Computed values

| formula | space group | case | experiment | functional | mean atomic volume [A^3/atom] |
|---|---|---|---|---|---|
| cubic Ba2HoOsO6 | Fm-3m, cubic | - | - | r²SCAN | 14.6 |
| tetragonal magnesium silver antimonide | P4/mmm, tetragonal | - | MgAgSb (I-4c2): volume 22.27 Å³/atom (diffraction) | r²SCAN | 22.3 |
| Ti3Mn3BP2 | P-62m | no spin | - | r²SCAN | 11.6 |
| Li2NdPt3In3 | Amm2 | - | - | r²SCAN | 20.8 |
| NpSb | Fm-3m | - | volume 30.58 Å³/atom (diffraction) | r²SCAN+rVV10 | 31.4 |
| tetragonal plutonium tetrafluoride | P-42_1c, tetragonal | - | - | HSE06 | 13.4 |
| hexagonal Mn3Cu3Ga2 | P-6m2, hexagonal | - | - | r²SCAN | 13.4 |
| Re2SiO6 | P-31m | - | - | r²SCAN+U | 9.2 |
| tetragonal SrMgBiF | P4/nmm, tetragonal | - | - | HSE06 | 24.5 |
| monoclinic Ba3Co3O8 | P2_1, monoclinic | - | - | r²SCAN+U | 14.2 |
| hexagonal Li3Zn2Sn4 | P6_3/mmc, hexagonal | - | volume 21.82 Å³/atom (293 K, diffraction) | r²SCAN | 21.6 |
| orthorhombic RbY2SbO5 | Fmmm, orthorhombic | - | - | r²SCAN | 17.2 |
| orthorhombic Tl2PdSe2 | Pbam, orthorhombic | - | - | rev-vdW-DF2 | 25.8 |
| orthorhombic La2CrN3 | Immm, orthorhombic | - | - | r²SCAN | 15.3 |
| RbTlO | C2/m | - | - | r²SCAN+rVV10 | 24.8 |
| orthorhombic CaPbLu2O5 | Cmcm, orthorhombic | - | - | r²SCAN | 14.4 |